First-principles data

HSEsol predicts that the (10-10) surface of wurtzite CuCl (space group P63mc) (13.2 Å film) has a valence band maximum below the vacuum level of 6.69 eV.

SCAN gives a 2D form of ordered Sn$_{0.5}$Ge$_{0.5}$Se (remark: doubtful) a valence band maximum below the vacuum level of 4.92 eV.

DFT (PBEsol) gives a (010)-oriented surface of ordered GeS$_{0.5}$Te$_{0.5}$ (space group No. 8) (d$_{slab}$ = 4.0 Å) a valence band maximum below the vacuum level of 4.84 eV.

DFT (PBEsol) predicts that a (100)-oriented surface of orthorhombic CaMnO$_3$ (d$_{slab}$ = 10.6 Å) (remark: not the ground state) has a valence band maximum below the vacuum level of 5.47 eV.

RPBE gives a (11-20)-oriented surface of LiNbO3-type LiTaO$_3$ (d$_{slab}$ = 7.7 Å) a valence band maximum below the vacuum level of 6.86 eV.

PBE+D3(BJ) gives a 2D form of ordered BiOCl$_{0.5}$Br$_{0.5}$ (space group No. 11) (2 layers thick) a valence band maximum below the vacuum level of 7.23 eV.

DFT (r2SCAN) gives a (0001)-oriented surface of α-quartz GeO$_2$ (d$_{slab}$ = 9.5 Å) a valence band maximum below the vacuum level of 8.69 eV.

r2SCAN+D3(BJ) gives a 2D form of ordered GaTe$_{0.5}$Se$_{0.5}$ (space group No. 186) (1-layer slab) (remark: doubtful) a valence band maximum below the vacuum level of 5.34 eV.

HSE06@PBE gives a (010)-oriented surface of MgCd$_2$SeTe$_2$ (space group No. 8) (d$_{slab}$ = 9.0 Å) a valence band maximum below the vacuum level of 6.12 eV.

PBE+D3 gives a (11-20)-oriented surface of ordered Cd$_{0.5}$Zn$_{0.5}$Se$_{0.5}$Te$_{0.5}$ (space group No. 160) (d$_{slab}$ = 4.3 Å) a valence band maximum below the vacuum level of 5.59 eV.

r2SCAN+D3(BJ) predicts that a (100)-oriented surface of BaLi$_2$GeS$_4$ (space group No. 121) (d$_{slab}$ = 6.7 Å) has a valence band maximum below the vacuum level of 6.39 eV.

DFT (PBEsol) gives a (11-20)-oriented surface of InGaZnO$_4$ (space group No. 160) (d$_{slab}$ = 8.3 Å) a valence band maximum below the vacuum level of 6.11 eV.

optB88-vdW predicts that a (10-10)-cut slab of GaAl$_5$N$_6$ (thickness ≈ 9 Å, indexed as {11-20} in the underlying hexagonal cell, Sc substituted for the outermost Al) has a valence band maximum below the vacuum level of 4.09 eV.

PBE+D3(BJ) gives a (11-20)-oriented surface of InGaAlAs$_3$ (space group No. 156) (d$_{slab}$ = 4.1 Å) a valence band maximum below the vacuum level of 5.18 eV.

DFT (PBE) predicts that a (11-20)-oriented surface of Ga$_2$AlP$_3$ (space group No. 156) (d$_{slab}$ = 5.8 Å) has a valence band maximum below the vacuum level of 5.49 eV.

In the lab, CdS (P63mc) shows an ionisation energy of 7.21 eV. DFT (LDA) gives the (10-10) surface of wurtzite CdS (space group P63mc) (10.7 Å film) a valence band maximum below the vacuum level of 6.16 eV.

r2SCAN+D3(BJ) predicts that a 2D form of ZrSn$_3$S$_8$ (space group No. 12) (1-layer slab) has a valence band maximum below the vacuum level of 6.95 eV.

DFT (r2SCAN) predicts that a 2D form of ordered In$_{0.5}$Ga$_{0.5}$S$_{0.5}$Se$_{0.5}$ (space group No. 186) (1-layer slab) (remark: doubtful) has a valence band maximum below the vacuum level of 6.11 eV.

WC predicts that a (111)-oriented surface of cubic BaF$_2$ (d$_{slab}$ = 14.5 Å) has a valence band maximum below the vacuum level of 6.95 eV.

DFT (LDA) gives a 2D form of PbBr$_2$ (space group No. 64) (2 layers thick) a valence band maximum below the vacuum level of 7.10 eV.

vdW-DF-cx predicts that a 2D form of ordered GeSe$_{0.5}$Te$_{0.5}$ (space group No. 11) (2 layers thick) (remark: doubtful: the cells may differ in a second way, such as a distortion that only some of them made, so their differences needn't come from the stated change) has a valence band maximum below the vacuum level of 4.31 eV.

DFT (PBEsol) predicts that a (111)-oriented surface of antifluorite Mg$_2$Sn (space group No. 225) (d$_{slab}$ = 11.7 Å) has a valence band maximum below the vacuum level of 3.43 eV.

DFT (r2SCAN) predicts that a (001)-oriented surface of NaCl-type LiBr (d$_{slab}$ = 16.5 Å) has a valence band maximum below the vacuum level of 6.92 eV.

Measurements on TiO2 (P42/mnm) find an ionisation energy of 7.57 eV (single crystal, (001) face, UPS work function plus XPS valence-band edge). revPBE predicts that a (001)-oriented surface of TiO$_2$-B (d$_{slab}$ = 12.5 Å) has a valence band maximum below the vacuum level of 6.71 eV.